First-principles data

At the GGA-PBEsol level, bcc iron shows a mean atomic volume of 10.8 Å^3/atom. Measurements on it find a volume of 11.84 Å³/atom (diffraction).

At the PET-MAD-S 1.6+D3(BJ) (machine-learned potential) level, a sheet of InTe (two layers, turned 180°, Te over In) shows an adhesion energy between the two layers of 0.290 J/m².

According to GGA-PBEsol, ordered Ru2ZnSn0.5Ge0.5 (P4/mmm, no. 123) ((3+3) SL) has a mean density of states in a window of roughly ±0.4 eV centred on E_F of 0.940 states/eV per atom.

At the DFT-LDA level, ordered MnSTe0.5Se0.5 (Pm, no. 6) ((1+1) SL) (remark: doubtful: it includes the strain energy of another functional's geometry) shows a ΔH_f of -0.42 eV atom⁻¹.

At the DFT-LDA level, a 2D form of BiInSeTe2 (bilayer, 180° twist, Te on top of Se) (remark: doubtful) shows a valence band maximum below the vacuum level of 5.61 eV.

According to GGA-PBEsol, a sheet of MoTe2 (two layers, turned 180°, Te over a hollow) has an E_vac − E_CBM of 2.87 eV.

At the HSE06@PBE level, a 2D form of platinum(IV) oxide (PtO2) shows a computed smallest direct gap of 3.703 eV.

According to PET-MAD-S 1.6 (machine-learned potential), the Cs-Li-Ag-Bi compound Cs4LiAgBi2 (C2/m, no. 12) ((1+1) SL) has a G_H of 5.72 GPa, an aggregate Young's modulus Y (VRH) of 14.82 GPa, a frequency of the highest optical mode at Γ in the computed cell of 426.1 cm⁻¹, a Poisson's ratio ν_H in the Hill approximation of 0.295, a polycrystalline longitudinal sound velocity of 1.989 km s⁻¹ and a transverse elastic wave velocity in the polycrystal of 1.072 km s⁻¹.

According to GGA-PBEsol, HfTiSi2 (P21/m) has a mean density of states in a window of roughly ±0.4 eV centred on E_F of 0.352 states/eV per atom.

At the PW91 level, the In-Mn-Ni compound In2MnNi (P4/mmm, no. 123) shows a magnetic moment per atom of 0.80 μB per atom.

At the GGA-PBEsol level, Ti2TaNbCu4 (P4/mmm) shows a ΔH_f of 0.08 eV atom⁻¹.

According to PET-OMAD-S (machine-learned potential), KGeSb (P63mc, no. 186) has a mean atomic volume of 31.2 Å^3/atom.

According to rev-vdW-DF2, a 2D form of tungsten diselenide (WSe2) (bilayer, parallel stacking, Se over W) (remark: doubtful) has an E_vac − E_CBM of 3.90 eV.

According to PET-OMAD-S (machine-learned potential), Ti2W2CN (Imm2, no. 44) has a compression modulus of 220 GPa.

At the GGA-PBE level, Pd4BiAs2PBr4 (P1, no. 1) ((2+2) SL) shows a mass density of 6.437 g cm⁻³, a ⟨d_NN⟩ of 2.444 Å, an a-axis lattice constant of 6.027 Å, a cell length b of 6.964 Å, a cell length c of 13.95 Å and an average distance from P to its 4 nearest neighbors of 2.360 Å.

At the PET-OMat-S (machine-learned potential) level, HfZrNb2N4 (Pmm2) (1 + 1 superlattice) shows a mean atomic volume of 11.4 Å^3/atom.